Simulation summary

Calculations on Al2Co2Ge [P-3m1, trigonal] with MACE-MPA-0 (machine-learned potential) yield a shear modulus (VRH average) of 84.65 GPa, a modulus of elasticity (Hill average) of 217.0 GPa, an elastic stiffness constant C11 of 268.3 GPa, an elastic stiffness constant C12 of 122.9 GPa, an elastic stiffness constant C13 of 100.2 GPa and an elastic stiffness constant C33 of 310.6 GPa.

With PET-MAD-S 1.6 (machine-learned potential), we obtain for AuGaLiSc [F-43m, cubic] (remark: without LO-TO splitting) a highest-frequency Γ mode without LO–TO splitting of 341 1/cm.

With DFT (PBEsol), we obtain for AlCuTi [P4/nmm, tetragonal] a room-temperature resistivity of 28.5 micro-ohm cm.

Calculations on Ca3ZnAl3Sn2 [P-62m] with DFT (PBEsol) yield a cell volume per atom of 22.6 Å3/atom.

With PET-OMAD-S (machine-learned potential), we obtain for C6Ta4TiV [P-3m1, trigonal] an E_form of -0.72 eV per atom.

With DFT (PBEsol), we obtain for Ga2PdRh3 [P-3m1, trigonal] a DOS within ~0.2 eV of E_F of 0.652 states/eV per atom, a shear modulus (VRH average) of 60.79 GPa, a modulus of elasticity (Hill average) of 167.0 GPa, an elastic stiffness constant C11 of 324.8 GPa, an elastic stiffness constant C12 of 205.2 GPa and an elastic stiffness constant C13 of 135.1 GPa.

Experiment gives MnO (Fm-3m) a band gap of 4.1 eV (powder, O K-edge x-ray emission and absorption). Calculations on wurtzite MnO with TPSS (remark: not the ground state) yield a calculated energy gap of 0.00 eV.

Calculations on NbZn [P21/m, monoclinic] with r²SCAN-L (remark: doubtful: it includes the strain energy of another functional's geometry) yield an E_form of -0.05 eV per atom.

Calculations on WMoPt2 [P4/mmm] with SCAN yield an E_form of -0.36 eV per atom.

Calculations on AlAuBa2O4 [P4/mmm, tetragonal] with MACE-MPA-0 (machine-learned potential) yield a lowest optical phonon frequency at Γ (imaginary shown as negative) of -75.05 1/cm.

Calculations on ClIn [P63/mmc, hexagonal] with DFT (PBEsol) (remark: without LO-TO splitting) yield a highest-frequency Γ mode without LO–TO splitting of 93 1/cm.

With PET-OMAD-S (machine-learned potential), we obtain for GaN6Sc2Y3 [Cmmm, orthorhombic] a cell volume per atom of 12.7 Å3/atom.